{"compound": "rhombohedral AlBNAs", "space_group": "R3m", "system": "-1% biaxial strain parallel to (112̄0)", "method": "PET-OMAD-S (machine-learned potential)", "strain energy E_s [meV per atom]": 2.439, "half-trace of the in-plane stress tensor (compression negative) [GPa]": -3.362}
{"compound": "tetragonal W₂ZrB₂", "space_group": "I4/mmm", "method": "LDA (VWN)", "density of states within about 0.2 eV of the Fermi energy [states/eV per atom]": 0.313}
{"compound": "TeO2", "space_group": "C2", "system": "at 4.5 GPa", "method": "HSE06", "computed minimum direct energy gap [eV]": 4.158, "expt.": "TeO2 (alpha-TeO2 (paratellurite), P41212) at ambient pressure: smallest direct gap 3.79 eV (powder, diffuse reflectance spectroscopy)"}
{"compound": "tetragonal SnAgCu", "space_group": "P4/nmm", "method": "WC", "computed band gap E_g [eV]": 0.00}
{"compound": "cubic CdFrCl₃", "space_group": "Pm3̄m", "system": "strained +1.5% in shear between [110] and [001]", "method": "PBEsol", "static dielectric constant": 11.4}
{"compound": "rhombohedral Ca₄N₂BrI", "space_group": "R3̄m", "method": "HSE06", "formation energy [eV per atom]": -1.38}
{"compound": "tetragonal Rh₂VMg", "space_group": "P4/mmm", "method": "r2SCAN", "density of states within about 0.2 eV of the Fermi energy [states/eV per atom]": 0.991, "mean magnitude of the group velocity on the Fermi surface [10⁵ m/s]": 3.117, "direction-averaged Drude plasma frequency [eV]": 4.914, "intraband plasma frequency ω_p (E ∥ ab) [eV]": 4.296, "c-axis Drude plasma frequency [eV]": 5.961, "direction-averaged resistivity scaling figure of merit (ρ_0λ) [10⁻¹⁶ Ω m²]": 7.847}
{"compound": "trigonal ThNa₂P₂", "space_group": "P3̄m1", "system": "under uniaxial strain of +1.5% in the [0001] direction", "method": "PBEsol", "V/N [Å3/atom]": 24.2}